Simulation summary

We ran r2SCAN, of the electrons alone, at long wavelengths on K2Na(BF4)3 (space group P213) and found that its optical birefringence is 0.000 and its index of refraction is 1.297.
When Zr2TiVSb2 (space group P-4m2) is calculated with DFT (r2SCAN) (remark: the magnetic order is undecided), the net magnetization is 0.06 Bohr magnetons per atom.
We ran DFT-PBEsol on Al8 Cu4 Y1 (space group #139) and found that its average linear CTE at 300 K from full quasi-harmonic PBEsol calculations is 16.1 10⁻⁶/K, its degree of compensation of positive thermal expansion by NTE modes at T = 300 K, calculated with PBEsol is 0.0 % and its bulk modulus at 0 K times the square of the mean linear thermal expansion coefficient at 300 K (PBEsol) is 23.9 J/(m³ K²).
We ran DFT-PBEsol on In1 Li1 Mg1 (space group #107) (wavelength: 800, thickness: 10) and found that its smallest principal plasma frequency ħω_p is 2.91 eV, its second-highest principal plasma energy divided by the highest is 1, its optical reflectivity at a wavelength of 800 nm is 72 %, its plasmonic figure of merit −ε′/ε″ at 800 nm is 0.39, its perceptual lightness L* is 90 and its a* is -3.
When I1 In1 O3 Ti1 (space group #148) is calculated with DFT (r2SCAN), the net magnetization is 0.00 Bohr magnetons per atom.
We ran Boltzmann equation in PET-MAD, on a structure that the potential relaxed and DFT didn't on CuTh2AsN2 (space group P63/mmc) (temperature: 300) and found that its wave-like tunneling fraction of κL at 300 K from the Boltzmann transport equation with a machine learning potential is 2 %, its four-phonon scattering rate normalized to the total rate for heat-carrying phonons at 300 K (BTE with MLP force constants) is 12 % and its phonon MFP at 50% of cumulative κL at 300 K from the Boltzmann transport equation with an MLIP is 19.9 nm.
When As1 F2 O2 Sb1 (space group #2) is calculated with r2SCAN+D4, the frequency of the most intense Raman mode above 50 cm⁻¹ is 531 cm^-1, the Raman efficiency of the most intense line above 50 cm⁻¹ is 208.4 10⁻⁹ per cm and steradian, the total Raman scattering efficiency above 50 cm⁻¹ (excluding LO modes) is 864.0 10⁻⁹ per cm and steradian, the integrated intensity of the strongest Raman peak relative to the total above 50 cm⁻¹ (LO modes excluded) is 24 % and the frequency of the highest optical mode at q = 0 neglecting LO–TO splitting is 752 cm^-1.
When Sb2 Th1 (space group #139) is calculated with r2SCAN+rVV10, the theoretical density is 8.95 g/cc, the energy above the lowest-energy combination of other phases is 29 meV/atom, the cohesive energy is 4.88 eV per atom and the Fermi-level density of states is 0.37 per eV per atom.
When Mo1 O3 (space group #157) is calculated with DFT (r2SCAN), the average volume per atom is 15.4 A^3/atom. As measured, Mo1 O3 (Pnma) has a volume of 12.69 Å³/atom (diffraction).
We ran hybrid DFT (HSE06) on Na1 S1 Ta1 Te1 (space group #160) and found that its calculated band-gap energy is 0.83 eV.
When Cs3BiO4 (space group Pnma) is calculated with hybrid DFT (HSE06), the calculated Eg^dir is 3.63 eV.
We ran r2SCAN+D4 on I3 Lu1 (space group #194) and found that its smallest energy separation to the next band among states near the valence band maximum is 0.15 eV, its smallest principal effective mass of holes is 0.78 m₀, its hole effective mass in the heaviest direction is 8.34 m₀, its VB1–VB2 splitting at the VBM is 0.72 eV and its limited electron density-of-states effective mass is 1.00 m₀.
When C14 Laves phase KAu2 (space group P63/mmc) is calculated with DFT-PBEsol, the λep⟨(ħω)²⟩ is 23 meV² and the Allen–Dynes logarithmic average frequency is 7.7 meV.
We ran a model fitted to full electron-phonon transport (PBEsol, on bands fitted to HSE06's, with spin-orbit coupling) on Au2 S1 (space group #57) (carriers: holes) and found that its highest direction-averaged hole power factor (PF), modeled by a fit to full matrix elements is 19 μW/(cm K²).
When Zr4CN3 (space group R-3m) is calculated with anisotropic Eliashberg theory in PBEsol, the Tc (aniso. Eliashberg) is 5.2 K.
When Sr2Sb2O2Se3 (space group C2/c) (gap: HSE06, wavelength: 589, thickness: 500) is calculated with HSE06 (with r2SCAN's spin-orbit coupling added), the calculated band gap with SOC is 1.59 eV and the calculated difference between the minimum direct and fundamental band gaps including spin–orbit coupling is 0.06 eV. Experimentally, Sr2Sb2O2Se3 (P21/c) has an optical gap of 1.72 eV (at an unstated temperature, by diffuse reflectance, on a powder).
We ran DFT (r2SCAN) on B4 Mo1 Nb1 (space group #71) and found that its majority-minus-minority spin polarisation of the current is 0.0 %, its minimum plasma energy ħω_p over all directions is 5.94 eV, its largest principal value of the plasma frequency tensor is 7.18 eV, its ρλ is 7.6 10⁻¹⁶ Ω m², its ρ0λ along the optimal transport axis is 6.6 10⁻¹⁶ Ω m² and its ρλ along the worst axis is 8.9 10⁻¹⁶ Ω m².
We ran r2SCAN+rVV10 on Bi2 I1 Pt2 Sr3 (space group #194) and found that its net magnetization is 0.00 Bohr magnetons per atom.
We ran DFT-PBEsol on ordered Hf₁.₅Ti₀.₅SnB₂ (space group #156) and found that its average volume per atom is 13.9 A^3/atom.
We ran DFT (r2SCAN) on F6 Ga1 Rb1 Tl2 (space group #225) and found that its net magnetization is 0.00 Bohr magnetons per atom.
When Be1 Li1 N1 (space group #14) is calculated with hybrid DFT (HSE06), the calculated Eg^dir is 4.43 eV.
When ordered CuIn₀.₅Ga₀.₅O₂ (space group #166) (temperature: 300) is calculated with self-consistent phonons (a learned potential corrected by r2SCAN, on DFT's structure as the potential relaxed it when warm), the lowest static phonon frequency in the supercell at 300 K (SCPH, r2SCAN-corrected potential) is 26 cm^-1, the static frequency of the softest cell-doubling mode at 300 K (SCPH, r2SCAN-corrected potential) is 26 cm^-1, the static frequency of the lowest-lying zone-centre optic mode at 300 K by SCPH with an interatomic potential corrected to the r2SCAN level is 42 cm^-1, the lowest optical ω_static(Γ), if polar (SCPH, 300 K, r2SCAN-corrected MLP) is 42 cm^-1, the anharmonicity measure σ at 300 K from SCPH with an r2SCAN-corrected potential is 0.23 and the volume at 300 K from SCPH with an r2SCAN-corrected machine-learned potential is 12.38 A^3/atom.
When PbHgI4 (space group Cm) is calculated with hybrid DFT (HSE06), the calculated Eg^dir is 2.37 eV.
When Mg3ZnTa2O9 (space group P3c1) is calculated with r2SCAN+rVV10, the calculated band-gap energy is 4.23 eV.
We ran DFT (r2SCAN) on F6 Na2 Pt1 (space group #150) and found that its average volume per atom is 14.2 A^3/atom.
When As1 Co1 Mn1 (space group #62) is calculated with DFT (r2SCAN), the theoretical density is 7.87 g/cc, the energy above the lowest-energy combination of other phases is 37 meV/atom, the cohesive energy is 3.90 eV per atom and the Fermi-level density of states is 0.26 per eV per atom.
We ran DFT (r2SCAN) on As1 Ca2 Pd1 (space group #225) and found that its net magnetization is 0.00 Bohr magnetons per atom.
We ran DFT (r2SCAN) on scheelite ErVO₄ (remark: without LO-TO splitting) and found that its highest optical phonon frequency at Γ is 849 cm^-1. Experimentally, ErVO4 (I41/amd) has a highest zone-centre phonon of 890 cm⁻¹ (Raman).
We ran DFT (r2SCAN) on Hf1 N1 (space group #194) and found that its average volume per atom is 12.0 A^3/atom. In the lab, Hf1 N1 (Fm-3m) shows a volume of 11.53 Å³/atom (diffraction).
We ran DFT (r2SCAN) on ordered Cs₀.₅Rb₀.₅LiO (space group #71) and found that its formation energy per atom is -1.44 eV per atom.
When AcHO (space group R-3m) is calculated with r2SCAN+rVV10, the theoretical density is 7.71 g/cc, the energy above the lowest-energy combination of other phases is -45 meV/atom and the cohesive energy is 5.40 eV per atom.
When Li4IrH3 (space group P-6m2) is calculated with DFT (r2SCAN), the energy advantage of parallel spin alignment over the best alternative arrangement is 1 meV per magnetic atom.